Crystal  Space group  Case  Functional  Remark  Theoretical band gap [eV]  experiment
KAgC2N2  #12  -  HSE  -  4.7  -
Ag2Ga2Se3Te  #160  -  rev-vdW-DF2  -  0.0  -
In5Ga2N7  #119  -  GGA-PBEsol  -  0.0  -
Ba2Ca4HfO8  #139  -  WC  -  2.9  -
NbVMo2  #44  -  HSE  -  0.0  -
Ca2RhPt3  #166  +4.5% shear strain between [1-100] and [0001]  GGA-PBEsol  -  0.0  -
Ga2Al3As5  #44  -  GGA-PBEsol  -  1.2  -
Mg2CuAlSe4  I-42m  +1.5% biaxial strain in the (100) plane  HSE  -  2.7  -
alpha-AgGaO2  R-3m  -1% uniaxial strain along [0001]  r²SCAN+D4  -  1.2  unstrained AgGaO2 (R-3m): optical gap = 2.38 eV (optical onset)
Mg3Pd4In2  P-3m1  -  r²SCAN  -  0.0  -
Be4TeO3  #38  -  HSE  -  0.5  -
MnC2N2SeS  #8  -  PBEsol+DMFT  not the ground state  3.1  -